First-principles data

Zn4Ga4Mo3O16 in P63mc | HSE06 | calculated E_gap: 3.02 eV
SrMg2N2 in P63/mmc | DD-r²SCANH with spin-orbit coupling | calculated E_gap: 3.18 eV
RbTlF4 in Pbcm | HSE06 | calculated E_gap: 4.54 eV
SnSiO4 in I41/amd | HSE06 | calculated E_gap: 4.25 eV
chalcopyrite CdSiP2 | r2SCAN | calculated E_gap: 1.60 eV [observed: band gap = 2.2 eV (chalcopyrite, 298 K)]
Pb2GeS4 in P21/c | r²SCAN+rVV10 | calculated E_gap: 2.18 eV [observed: band gap = 2.29 eV (α, monoclinic)]
LaZn2Al2 in I4/mmm | r2SCAN | calculated E_gap: 0.00 eV
LuCuSeS in P21/m | HSE06 | calculated E_gap: 2.32 eV
Ba2SmTaO6 in I4/m | HSE06 (remark: 4f levels left out) | calculated E_gap: 5.08 eV
NaHoTi2O6 in Pbcm | HSE06 (remark: 4f levels left out) | calculated E_gap: 4.49 eV
BaN2 in C2/c | r2SCAN | calculated E_gap: 0.00 eV
AuReO4 in P3121 | HSE06 | calculated E_gap: 3.61 eV
Sr2(O2)F2 in C2/m | r2SCAN | calculated E_gap: 4.34 eV
PtRhSeBr5 in P-1 | HSE06 | calculated E_gap: 1.79 eV
PrAlO3 in R-3c | HSE06 (remark: 4f levels left out) | calculated E_gap: 5.49 eV
Rb2SrBeI6 in Cmc21 | HSE06 | calculated E_gap: 4.88 eV
InSeCl in P3m1 | HSE06 | calculated E_gap: 2.75 eV
Li2AgP in P63/mmc | HSE06 | calculated E_gap: 0.00 eV
La2Cd3Sn3O12 in P-1 | DD-r²SCANH with spin-orbit coupling | calculated E_gap: 3.50 eV
Cs2CuScBr6 in Fm-3m | r2SCAN | calculated E_gap: 2.02 eV
RbSbBr4 in Pnna | r²SCAN+rVV10 | calculated E_gap: 3.20 eV
NaAs3O4Cl2 in P1 | r²SCAN+rVV10 | calculated E_gap: 2.94 eV
SrS2 in I4/mcm | HSE06 | calculated E_gap: 2.35 eV [observed: SrS2 (C2/c): band gap = 2.47 eV (nanostructure, diffuse reflectance)]
rhombohedral CsGeI3 | evGW0 | calculated E_gap: 1.51 eV [observed: band gap = 1.53 eV]